formula & space group & functional & remark & formation energy [eV atom⁻¹] & experiment \\
\hline
orthorhombic Zr$_{4}$Ti$_{2}$TaBi & Amm2, #38 & r²SCAN+SOC & - & 0.01 & - \\
tetragonal Rh$_{3}$Ni$_{5}$ & I$\bar{4}$m2, #119 & HSE06 & doubtful & -0.12 & - \\
rhombohedral Co$_{4}$As$_{4}$Te$_{3}$Se & R3, #146 & mBEEF & doubtful: it includes the strain energy of another functional's geometry & -0.33 & - \\
trigonal HfMoNb & P3m1, #156 & PBEsol & - & -0.01 & - \\
tetragonal Sc$_{2}$Bi$_{2}$TeSe & P4mm, #99 & PET-OMAD-S (machine-learned potential) & - & -0.84 & - \\
orthorhombic Ga$_{4}$AlB$_{3}$Sb$_{8}$ & Pmm2, #25 & r2SCAN & - & 0.11 & - \\
Mn4Fe2AlGa & Pmmm & PET-OMat-S (machine-learned potential) & - & -0.11 & - \\
orthorhombic FeMoB$_{2}$ & Amm2, #38 & SevenNet-0 (machine-learned potential) & - & -0.48 & - \\
HgAl2O4 & P-42m & MS-PBEl & - & -2.07 & - \\
trigonal Ba$_{2}$CaTe$_{3}$ & P$\bar{3}$m1, #164 & SevenNet-0+D3(BJ) (machine-learned potential) & - & -1.77 & - \\
cubic Cu$_{7}$Sb & Fm$\bar{3}$m, #225 & HSE06 & doubtful: it includes the strain energy of another functional's geometry & 0.04 & - \\
GeBi2Te4 & I-4m2 & LDA & doubtful: it includes the strain energy of another functional's geometry & -0.03 & GeBi2Te4 (R-3m): formation enthalpy = -149.8 kJ/mol (powder, 298 K, EMF of concentration cells) \\
NpN & P63/mmc & PBEsol & - & -0.75 & NpN (Fm-3m): formation enthalpy = -305 kJ/mol, or -1.58 eV/atom (298.15 K, assessed value, from vaporisation data near 2000 K, vapour pressure measurements) \\
trigonal Cu2AuTe6 & P-31m, trigonal & HSE06 & - & 0.01 & - \\
Sc2GaSb & Cmcm & r2SCAN & - & -0.89 & - \\
orthorhombic lithium nitride & Cmcm, #63 & r2SCAN & - & -0.49 & Li3N (P6/mmm): formation enthalpy = -164.4 kJ/mol (298 K) \\
monoclinic Fe$_{5}$Co$_{3}$B$_{8}$ & Cm, #8 & r2SCAN & doubtful & -0.23 & - \\
Ti2CrMo & P4/mmm & PBEsol & - & 0.03 & - \\
orthorhombic InGaS$_{2}$Se & Cmc2$_{1}$, #36 & r2SCAN & doubtful: it includes the strain energy of another functional's geometry & -0.78 & - \\
orthorhombic Cs$_{4}$Au$_{2}$BiP & Amm2, #38 & HSE06 & - & -0.48 & - \\
tetragonal Sc$_{5}$PdSi$_{4}$ & P4/mmm, #123 & vdW-DF2 & doubtful: the cell's symmetry or starting geometry may have kept it from a lower structure & -0.40 & - \\
monoclinic Au$_{8}$Zn$_{2}$Sn & C2/m, #12 & r2SCAN & - & -0.10 & - \\
orthorhombic GeSi$_{7}$C$_{2}$ & Imm2, #44 & rMS-RPBEl & - & 0.19 & - \\
orthorhombic MgCdHgTe$_{3}$ & C222$_{1}$, #20 & PET-MAD-S 1.6+D3(BJ) (machine-learned potential) & - & -0.60 & - \\
tetragonal YPt$_{2}$Ge$_{2}$ & P4/nmm, #129 & optB86b-vdW & doubtful: it includes the strain energy of another functional's geometry & -0.87 & - \\
Ba3CaHf2Se8 & P-3m1 & SevenNet-l3i5 (machine-learned potential) & - & -1.62 & - \\
FeGa2 & Fddd & r2SCAN & doubtful: it includes the strain energy of another functional's geometry & 0.08 & - \\
orthorhombic Nb$_{6}$AgPd$_{3}$ & Amm2, #38 & HSE06 & - & -0.23 & - \\
tetragonal Ta$_{4}$RhAl & I422, #97 & LDA & - & -0.19 & - \\
rhombohedral Sc$_{3}$Al$_{2}$Ga$_{2}$N$_{7}$ & R3m, #160 & r2SCAN & - & -1.37 & - \\
tetragonal V$_{4}$MnRu & P4/mmm, #123 & SCAN & doubtful: it includes the strain energy of another functional's geometry & -0.30 & - \\
trigonal AsSeBr & P3m1, #156 & rev-vdW-DF2 & - & -0.41 & - \\